Calculated properties

According to WC, Ti₂GeN (space group P6₃/mmc) ([0001]–[11̄00] shear strain: +6.75%) has a calculated bandgap of 0.00 eV.
According to HSE12s, MnP-type zirconium monotelluride (under 1 GPa) has a calculated bandgap of 0.00 eV.
At the GGA-PBEsol level, NaAg2AlBr6 (space group Fm-3m) shows a calculated bandgap of 0.71 eV.
At the revPBE0 level, LaVS₄ (space group I4₁/a) shows a calculated bandgap of 2.38 eV.
At the rev-vdW-DF2 level, WSSe (space group P3m1) shows a calculated bandgap of 0.83 eV. When WSSe (R3m) is measured, the optical gap is 1.84 eV (film, 1 layer, photoluminescence band centre).
According to MVS, Sc₄SbTe₄ (space group I4/m) has a calculated bandgap of 0.00 eV.
At the evGW@r2SCAN level, caesium bromide (space group Pm3̄m) (cell parameters taken from TlBr) shows a calculated bandgap of 7.69 eV. When unstrained CsBr (CsCl type, Pm-3m) is measured, the band gap is 7.3 eV (mostly low-temperature values).
At the B3LYP level, LaScAl₂O₆ (space group P4/mmm) shows a calculated bandgap of 3.74 eV.
According to rSCAN, Pd₇PbP₂ (space group I4/mmm) ((001) biaxial strain, ε = -1.2%) has a calculated bandgap of 0.00 eV.
According to GGA-PBEsol, Zr4NiPt3Ge4 (space group Pm) (-3% uniaxial strain along [010]) has a calculated bandgap of 0.00 eV.
At the PBEsol+DMFT level, Pd₃Co₃Pt₂Ni₂ (space group P4mm) shows a calculated bandgap of 0.00 eV.
At the HSE06 level, LuCuO₃ (space group Pbcm) shows a calculated bandgap of 2.28 eV.